Calculated properties

Formula	Symmetry	experiment	Functional	Remark	Result
C₁₅H₁₆ClN₃O₄	No. 2	-	r2SCAN+rVV10	-	energy offset between the first and second valence bands 0.08 eV
Mg₂B₂₄C	No. 118	-	DFT (r2SCAN)	-	⟨q_Bader⟩(Mg) 1.68 e; ⟨q_Bader⟩(B) -0.04 e; ⟨q_Bader⟩(C) -2.37 e
Y3CO2	Immm	-	DFT (r2SCAN)	-	mean Y Bader volume 13.8 Å^3; mean C Bader volume 18.7 Å^3; mean O Bader volume 14.2 Å^3
Hf₃InN	No. 63	-	DFT (r2SCAN)	-	44 component of the elastic stiffness tensor in Voigt notation 83.7 GPa; 55 component of the elastic stiffness tensor in Voigt notation 106 GPa; 66 component of the elastic stiffness tensor in Voigt notation 110 GPa
CsOsWO6	Imma	-	hybrid DFT (HSE06)	-	theoretical electronic band gap 1.79 eV
V₃NiP₂	No. 6	-	DFT (r2SCAN)	-	V 3d orbital occupancy per atom 4.1; DOS-weighted average of E − EF over occupied V 3d states -2.38 eV; Ni 3d orbital occupancy per atom 8.8; DOS-weighted average of E − EF over occupied Ni 3d states -2.89 eV; P 3p orbital occupancy per atom 3.8; DOS-weighted average of E − EF over occupied P 3p states -5.48 eV
Zr₄Zn₂In₅	No. 10	-	DFT (r2SCAN)	-	volume 20.9 Å3/atom
PtCrHfO6	P42nm	-	DFT (r2SCAN)	-	O 2p orbital occupancy per atom 4.9; centroid of the occupied O 2p PDOS (E_VBM = 0) -3.88 eV
YAlTiO₅	No. 55	-	DFT (r2SCAN)	-	electric field gradient Vzz at Y -6.95 ×10²¹ V/m²; yttrium electric field gradient (EFG) asymmetry parameter 0.99; electric field gradient Vzz at Al -0.46 ×10²¹ V/m²; aluminum electric field gradient (EFG) asymmetry parameter 0.20; magnitude of e²qQ/h at the Al site 1.62 MHz; highest nuclear quadrupole resonance frequency of aluminum 0.481 MHz
Ca2EuRuO6	Pc	-	hybrid DFT (HSE06)	-	theoretical Eg^dir 2.50 eV
LaMoO4	C2/c	-	r2SCAN+U	-	E_hull 10 meV atom⁻¹; mass density 6.01 g/cm^3
AgSb₃Te₄	No. 139	-	r2SCAN+rVV10	-	D(EF) with spin-orbit interaction 0.50 per eV per atom
SrIn	Cmcm	-	DFT (r2SCAN)	metallic, and in good metals electrons carry most of the heat	B/G 1.50; longitudinal speed of sound 3.38 km/s; transverse speed of sound 2.01 km/s; mean sound velocity vm 2.22 km/s; Debye temperature 202 K; theoretical minimum κL 0.38 W/m·K
C₉H₁₉BN₄O₅	No. 9	-	r2SCAN+rVV10	-	hole effective mass along a* 8.3 m_e; hole effective mass along the c axis 19 m_e
ilmenite-type NiMnO₃	-	-	r2SCAN+U	-	pressure derivative of the band gap 9.1 meV/GPa; theoretical volumetric deformation potential of the energy gap -1.86 eV; theoretical hydrostatic deformation potential of the lowest direct gap (dE/d ln V) -3.06 eV; log-log slope of magnetic moment versus volume 0.52; bulk modulus −V(∂P/∂V) 206 GPa
ErYMgS4	Imma	-	r2SCAN shifted to the HSE06 gap	-	refractive index n (λ → ∞) 2.24; ε∞ 5.01; RI at 589 nm 2.35; long-wavelength Δn 0.002; birefringence value (Δn) at λ = 589 nm 0.003; Abbe number 15
TiNb₂Au	No. 123	-	DFT (r2SCAN)	-	intensity reflection coefficient at 450 nm 57 %; intensity reflection coefficient at 550 nm 61 %; intensity reflection coefficient at 633 nm 65 %; intensity reflection coefficient at 650 nm 66 %
Sc₂ZrAs₃	No. 62	-	DFT (r2SCAN)	-	ωp 3.77 eV; rms band velocity at the Fermi level 6.42 ×10⁵ m/s; ρ0λ product 22.9 ×10⁻¹⁶ Ω m²; ħω_p,min 3.52 eV; max. plasma freq. 4.11 eV; electrical resistivity times electron mean free path (ρ·λ) for transport along the best axis 19.4 ×10⁻¹⁶ Ω m²
Ca₂RhVO₆	No. 14	-	hybrid DFT (HSE06)	-	theoretical electronic band gap 1.69 eV
PtF4	P212121	PtF4 (Fdd2): volume 12.71 Å³/atom (293 K, diffraction)	DFT (r2SCAN)	-	volume 12.5 Å3/atom
NaPb₂CrCl₈	No. 10	-	r2SCAN+U+rVV10	-	distance between the nearest chromium and chlorine atoms 2.36 angstrom; distance between the nearest sodium and chlorine atoms 2.76 angstrom; distance between the nearest lead and chlorine atoms 2.77 angstrom
Mg2Rh2Ge3	C2/m	-	DFT (r2SCAN)	-	intensity reflection coefficient at 450 nm 45 %; intensity reflection coefficient at 550 nm 48 %; intensity reflection coefficient at 633 nm 48 %; intensity reflection coefficient at 650 nm 48 %
VW₃Cr₂B₄	No. 38	-	DFT (r2SCAN)	-	smallest boron–boron separation d_min 1.82 angstrom; distance between the nearest chromium and boron atoms 2.27 angstrom; distance between the nearest vanadium and boron atoms 2.27 angstrom; distance between the nearest tungsten and boron atoms 2.30 angstrom
Na₅TbMo₄O₁₆	No. 88	-	DFT (r2SCAN)	-	mn* parallel to the (001) plane 4.0 m_e; electron m* (∥ c) 7.6 m_e
ScZr₃In₄	No. 123	-	DFT (r2SCAN)	-	σ_abs/V for a small spherical nanoparticle in water at λ = 400–700 nm 14 μm²/μm³; σ_abs/V for a small spherical nanoparticle in water at λ = 700–1350 nm 6.9 μm²/μm³
Cr₂MnAuN	No. 25	-	DFT (r2SCAN)	-	⟨q_Bader⟩(Cr) 1.05 e; ⟨q_Bader⟩(Mn) 1.02 e; ⟨q_Bader⟩(Au) -1.41 e; ⟨q_Bader⟩(N) -1.70 e
La₂MgMoO₆	No. 2	-	r2SCAN+U	-	44 component of the elastic stiffness tensor in Voigt notation 62.1 GPa; 55 component of the elastic stiffness tensor in Voigt notation 59.4 GPa; 66 component of the elastic stiffness tensor in Voigt notation 86.7 GPa; 14 component of the elastic stiffness tensor in Voigt notation -3.5 GPa; 15 component of the elastic stiffness tensor in Voigt notation 10.9 GPa; 16 component of the elastic stiffness tensor in Voigt notation 11.4 GPa
BaGdAgSeS2	Cmcm	-	r2SCAN+rVV10	-	hole effective mass along a 0.59 m_e; hole effective mass along the c axis 0.84 m_e; hole eff. mass (b direction) 2.2 m_e
Sc₄Ru₇Ge₆	No. 229	-	DFT (r2SCAN)	-	Sc-3d N(EF) per eV per Sc atom 0.26; Ru-4d N(EF) per eV per Ru atom 1.14; Ge-4s N(EF) per eV per Ge atom 0.020; Ge-4p N(EF) per eV per Ge atom 0.27
Ra₂La₄CuPtO₁₀	No. 65	-	r2SCAN+U	-	electric field gradient Vzz at Ra -15.1 ×10²¹ V/m²; radium electric field gradient (EFG) asymmetry parameter 0.58; electric field gradient Vzz at Cu -1.85 ×10²¹ V/m²; copper electric field gradient (EFG) asymmetry parameter 0.86; magnitude of e²qQ/h at the Cu site 9.83 MHz; highest nuclear quadrupole resonance frequency of copper 5.48 MHz
CaIn₆Te₁₀	No. 5	-	r2SCAN+rVV10	-	hole effective mass at 22° from [101] 0.42 m_e; hole effective mass along [101̄] 2.4 m_e; hole eff. mass (b direction) 2.8 m_e
La₆GeSe₃S₂	No. 12	-	r2SCAN+rVV10	-	distance between the nearest lanthanum and sulfur atoms 2.95 angstrom; distance between the nearest lanthanum and germanium atoms 2.98 angstrom; distance between the nearest lanthanum and selenium atoms 3.06 angstrom